DFT results

compound	symmetry	system	measured	functional	calculated band gap [eV]
monoclinic In₄O₃Te₃	Cm	-	-	DFT-PBEsol	0.00
SiO2	P6222	-	SiO2 (quartz, P3121): band gap = 9.0 eV (approximate)	DFT-PBE	5.54
NaCl-type CsI	-	(001) surface plane, t_film = 7.6 Å	bulk CsI (Pm-3m): optical gap = 5.88 eV (9 K, three-photon spectroscopy)	DFT-PBEsol	4.01
In3PAsSb	Imm2	(100) surface, 8.9 Å film	-	DFT-PBE	0.57
alpha-AgF₂	-	-	band gap = 2.2 eV (alpha-AgF2, ceramic, spectroscopic ellipsometry)	PBE+D3(BJ)	0.00
monoclinic Hf₃NiSi₄	Pm	-	-	DFT-r2SCAN	0.00
cubic SnOS	P2₁3	(001) surface plane, t_film = 11.5 Å	-	HSE06@PBE	1.98
In2AlGaP3As	Cm	-	-	revPBE	0.84
tetragonal Ba₂SnRuO₆	P4/mmm	-	-	DFT-r2SCAN	0.00
tetragonal MoGeSi	I4mm	(110) surface plane, t_film = 6.9 Å	-	WC	0.00
trigonal AlBN₂	P3m1	-	-	HSE03	5.22
tetragonal HfZrSiGeO₈	I4̄	-	-	DFT-PBE	4.06